Calculated properties

Task: estimate the DFT (r2SCAN) result for La2Ni3Si2 (P21/c).
Answer: V/N 18.6 Å3/atom
When La2Ni3Si2 (P21/c) is measured, the volume is 18.65 Å³/atom (293 K, diffraction).

Q: What does r²SCAN+rVV10 give for ThGeI₆ (P3̄1m)?
A: The V/N is 43.3 Å3/atom.

Task: estimate the r²SCAN+rVV10 result for CsCrP2O2Se4S (C2).
Answer: V/N 24.2 Å3/atom

Task: estimate the r²SCAN+rVV10 result for TlCmS₂ (R3̄m).
Answer: V/N 26.8 Å3/atom

Q: What does DFT (r2SCAN) give for TlSbO₄ (Cmmm)?
A: The V/N is 13.2 Å3/atom.

Task: estimate the r²SCAN+rVV10 result for PaRb₂I₈ (C2/m).
Answer: V/N 51.7 Å3/atom

Q: What does DFT (r2SCAN) give for La2Pt4CuGe3 (P-4m2)?
A: The V/N is 19.2 Å3/atom.

Task: estimate the r²SCAN+U+rVV10 result for TiUI₆ (C2/m).
Answer: V/N 41.0 Å3/atom

Q: What does DFT (r2SCAN) give for MnCe₂RaS₅ (I4/mcm)?
A: The V/N is 24.6 Å3/atom.

Task: estimate the DFT (r2SCAN) result for Sn₇Au₂Ca₆ (C2/m).
Answer: V/N 27.9 Å3/atom

Task: estimate the DFT (r2SCAN) result for CdPt₆Zr (P4/mmm).
Answer: V/N 16.1 Å3/atom

Q: What does DFT (r2SCAN) give for Al₅Si (Cm)?
A: The V/N is 15.6 Å3/atom.

Task: estimate the DFT (r2SCAN) result for CoTeS₂ (R3̄m).
Answer: V/N 19.2 Å3/atom

Task: estimate the DFT (r2SCAN) result for OsCuBaO₆ (C2).
Answer: V/N 14.8 Å3/atom

Task: estimate the r²SCAN+rVV10 result for SnAl₂Se₄ (I4/m).
Answer: V/N 26.3 Å3/atom

Task: estimate the DFT (r2SCAN) result for Pt₆TaTi (P4/mmm).
Answer: V/N 15.4 Å3/atom